compound	space group	theory	cell volume per atom [Å^3/atom]	experiment
quartz-type GaPO4	-	PBEsol	13.0	volume = 12.60 Å³/atom (173 K, diffraction)
ScAlN2	Pmmn	PBEsol	9.8	-
Sb2Se2Te	R3m	MACE-MPA-0+D3(BJ) (machine-learned potential)	27.9	volume = 28.79 Å³/atom (diffraction)
Zn4SnGeSi2N8	P1	PET-OMat-S (machine-learned potential)	11.6	-
rosiaite-type SrSb2O6	-	PBE	15.1	volume = 14.35 Å³/atom (294 K, diffraction)
CoNiPt2	I4/mmm	MACE-MPA-0 (machine-learned potential)	13.5	-
orthorhombic CoP	-	r2SCAN	11.2	volume = 11.66 Å³/atom (diffraction)
Al2TeSe	R3m	SevenNet-l3i5+D3(BJ) (machine-learned potential)	28.5	-